First-principles data

We ran N12 on BaCd2S3 (space group Immm, orthorhombic) (on the lattice of BaSr2S3) (remark: without LO-TO splitting) and found that its ω_max(Γ) is 215 1/cm.
When AuSr4Zn (space group P4/mmm, tetragonal) is calculated with HSE06, the theoretical electronic band gap is 0.00 eV.
We ran r2SCAN on Al2BaMoO9Sr2 (space group P-3m1, trigonal) and found that its orientationally averaged electronic relative permittivity εr,∞ is 4.644 and its long-wavelength refractive index n∞ averaged over polarisation directions is 2.155.
We ran HSE06 on CuHg2BSe4 (space group I-4) and found that its electron effective mass m* is 0.08 m_e.
We ran PET-OMat-S (machine-learned potential) on Pd6FeCoAg4 (space group I4/mmm) (remark: not the ground state) and found that its ΔEf is -0.05 eV/atom.
When NbGe2 (space group I4/mmm) (on the lattice of WGe2) is calculated with PBEsol+DMFT, the theoretical electronic band gap is 0.00 eV. In experiments on unstrained NbGe2 (P6222), the band gap is 0 eV (a metal, no gap).
When AlBNP (space group P3m1, trigonal) (at 15 GPa) is calculated with LDA, the theoretical electronic band gap is 0.75 eV.
When Pt4Ti3 (space group I4/mmm, tetragonal) is calculated with MEAM (force field) (remark: without LO-TO splitting), the ω_max(Γ) is 318 1/cm.
We ran PBEsol on GeLi2MgSSe3 (space group P1, triclinic) and found that its longitudinal wave speed cL in a polycrystal is 3.972 km/s, its polycrystalline shear wave velocity is 1.989 km/s and its θD from the mean sound velocity is 233.1 K.
We ran PBEsol+DMFT on Ge4TaV (space group C2/m, monoclinic) and found that its largest long-lived d-shell local moment in the paramagnetic state is 0.203 Bohr magnetons, its largest instantaneous d-shell moment m_inst is 1.901 Bohr magnetons and its ratio of the quasiparticle effective mass to the band mass is 1.147.
When BrCl2Ga (space group C2/m, monoclinic) (at 3 GPa) is calculated with rVV10, the theoretical direct band gap is 3.128 eV.
We ran SevenNet-l3i5+D3(BJ) (machine-learned potential) on CCdN2 (space group R-3m, rhombohedral) (-0.8% biaxial strain in the (11-20) plane) and found that its atomic volume is 13.3 Å^3/atom. As measured, unstrained CCdN2 (R-3m) has a volume of 13.10 Å³/atom (diffraction).
We ran PBEsol on Br3CsRb2 (space group P-3m1, trigonal) (on the lattice of CsRb2Cl3) (remark: without LO-TO splitting) and found that its ω_max(Γ) is 126 1/cm.
We ran PBEsol on CuGdOSe (space group P4/nmm, tetragonal) (+1.5% uniaxial strain along [100]) and found that its atomic volume is 16.2 Å^3/atom.
When CaRuSc2 (space group P4/mmm, tetragonal) is calculated with r2SCAN, the density ρ is 3.987 g/cm³, the mean nearest-neighbour (NN) spacing is 2.886 Å, the lattice constant a is 3.269 Å, the c lattice constant is 9.006 Å and the average of the 9 shortest interatomic distances from the Sc site is 3.014 Å.
When CdMgSe3TeZn2 (space group Cm, monoclinic) (+0.75% shear strain between [010] and [001]) is calculated with HSE06, the theoretical direct band gap is 2.163 eV.
We ran PET-OMat-S (machine-learned potential) on V5Ni (space group P2/m) (+1.5% biaxial strain in the (001) plane) and found that its wavenumber of the lowest-lying optical phonon at the Brillouin zone centre (negative if imaginary) is 148.3 1/cm.
We ran PET-OMat-S (machine-learned potential) on Cs2NaLiZn2Se4 (space group C222) (remark: without LO-TO splitting) and found that its ω_max(Γ) is 361 1/cm.
We ran PET-OMAD-S (machine-learned potential) on Mg2HfO4 (space group C2/m) and found that its atomic volume is 12.7 Å^3/atom.
When MgCdZn5S7 (space group R3m) is calculated with HSE06, the ΔEf is -1.02 eV/atom.
We ran PBEsol on MgSSe2Zn2 (space group I-4m2, tetragonal) (+1% biaxial strain in the (100) plane) and found that its E_strain is 1.463 meV per atom and its mean in-plane stress (negative in compression) is 1.123 GPa.
When FeSc5Te6 (space group P-31m, trigonal) is calculated with PET-OMat-S (machine-learned potential), the wavenumber of the lowest-lying optical phonon at the Brillouin zone centre (negative if imaginary) is -63.06 1/cm.
When AuBi3In2 (space group Cm, monoclinic) is calculated with r2SCAN, the wavenumber of the lowest-lying optical phonon at the Brillouin zone centre (negative if imaginary) is 16.04 1/cm.
When BeMg3S2Se2 (space group R3m, rhombohedral) is calculated with PBEsol, the single-crystal elastic constant C13 is 39.32 GPa, the single-crystal elastic constant C33 is 115.8 GPa, the single-crystal elastic constant C44 is 11.29 GPa, the Voigt-Reuss-Hill Poisson ratio ν_VRH is 0.374, the longitudinal wave speed cL in a polycrystal is 5.198 km/s and the polycrystalline shear wave velocity is 2.331 km/s.